Calculated properties

Task: estimate the vdW-DF2 result for cubic MgHfCoGa (space group F-43m) (cell parameters taken from MgHfRhGa).
Answer: magnetic moment 0.22 μB per atom

Q: What does DFT (PBEsol) give for MgMnPt2 (space group Pmmm) (at 3 GPa)?
A: The magnetic moment is 0.00 μB per atom.

Task: estimate the HSE12s result for AuNiO2 (space group P63/mmc) (on the lattice of AuRhO2).
Answer: magnetic moment 0.38 μB per atom

Q: What does r2SCAN-L give for MnRhPtZn (space group F-43m)?
A: The magnetic moment is 1.10 μB per atom.

Task: estimate the DFT (PBEsol) result for Ba2CoZnO2Se2 (space group P3m1) (on the lattice of Sr2CoZnO2Se2).
Answer: magnetic moment 0.36 μB per atom

Q: What does MGGAC give for L12 Ni3Pd (space group Pm-3m)?
A: The magnetic moment is 0.67 μB per atom.
In the lab, Ni0.75Pd0.25 (alloy, Fm-3m) shows a saturation moment per atom of 0.59 μB.

Q: What does r2SCAN+SOC give for Ca2Co3Au (space group R-3m)?
A: The magnetic moment is 0.66 μB per atom.

Q: What does PBEsol+SOC give for cubic MnCo2Al (space group Fm-3m)?
A: The magnetic moment is 1.00 μB per atom.
Measurements on MnCo2Al (Fm-3m) find a saturation moment per atom of 1.018 μB.

Q: What does PBEsol+SOC give for tetragonal VNb2Pt (space group P42/mmc)?
A: The magnetic moment is 0.11 μB per atom.

Q: What does DFT (PBEsol) give for hexagonal Sr2FeAuP2 (space group P-6m2) (remark: not the ground state)?
A: The magnetic moment is 0.40 μB per atom.

Q: What does PBEsol+SOC give for tetragonal LiFeI4 (space group I-4)?
A: The magnetic moment is 0.00 μB per atom.

Task: estimate the r2SCAN+SOC result for PtMnTe4 (space group P2/m) (remark: not the ground state).
Answer: magnetic moment 0.57 μB per atom

Task: estimate the r2SCAN meta-GGA result for tetragonal IrWO4 (space group I41md) (remark: doubtful).
Answer: magnetic moment 0.17 μB per atom

Task: estimate the r2SCAN meta-GGA result for CdCuVO4 (space group Cm).
Answer: magnetic moment 0.17 μB per atom

Task: estimate the r2SCAN+rVV10 result for rhombohedral BaCrF6 (space group R-3m) (at 12 gigapascals).
Answer: magnetic moment 0.25 μB per atom

Q: What does TM give for Ba2IrNiO6 (space group Fm-3m)?
A: The magnetic moment is 0.50 μB per atom.